Calculated properties

| compound | space group | functional | result | lab value |
|---|---|---|---|---|
| rutile germanium dioxide | - | rigid-ion Morse (force field) | isotropic shear modulus μ (Hill approximation) 164.2 GPa; Young's modulus E in the Hill approximation 412.4 GPa; single-crystal elastic constant C11 435.0 GPa; single-crystal elastic constant C12 183.9 GPa; single-crystal elastic constant C13 184.4 GPa; single-crystal elastic constant C33 576.7 GPa | shear modulus = 150.9 GPa (rutile, 293 K, Hill average of single-crystal elastic constants, ultrasonic pulse), Young's modulus = 378 GPa (tetragonal, isotropic average), C11 = 337.2 GPa (single crystal, ultrasonics), C12 = 188.2 GPa (rutile structure, 298 K), C13 = 187.4 GPa (rutile structure, 298 K), C33 = 599.4 GPa (rutile structure, 298 K) |
| Cd<sub>3</sub>Hg<sub>3</sub>S<sub>5</sub>Te | P3m1 | PET-OMat-S (machine-learned potential) | isotropic shear modulus μ (Hill approximation) 15.35 GPa; Young's modulus E in the Hill approximation 41.51 GPa; single-crystal elastic constant C11 66.67 GPa; single-crystal elastic constant C12 38.25 GPa; single-crystal elastic constant C13 32.76 GPa; single-crystal elastic constant C33 79.69 GPa | - |
| magnesium germanium nitride | R3m | MACE-MPA-0 (machine-learned potential) | isotropic shear modulus μ (Hill approximation) 64.12 GPa; Young's modulus E in the Hill approximation 163.9 GPa; single-crystal elastic constant C11 238.6 GPa; single-crystal elastic constant C12 75.81 GPa; single-crystal elastic constant C13 50.36 GPa; single-crystal elastic constant C33 277.6 GPa | - |
| MgO<sub>2</sub>Sr | Pnma | PET-OMat-S (machine-learned potential) | isotropic shear modulus μ (Hill approximation) 64.04 GPa; Young's modulus E in the Hill approximation 158.1 GPa; Poisson's ratio ν<sub>H</sub> in the Hill approximation 0.234; longitudinal wave velocity of the polycrystalline aggregate 6.490 km s⁻¹; aggregate shear-wave velocity V<sub>S</sub> 3.824 km s⁻¹; Debye characteristic temperature from elastic data 528.0 K | - |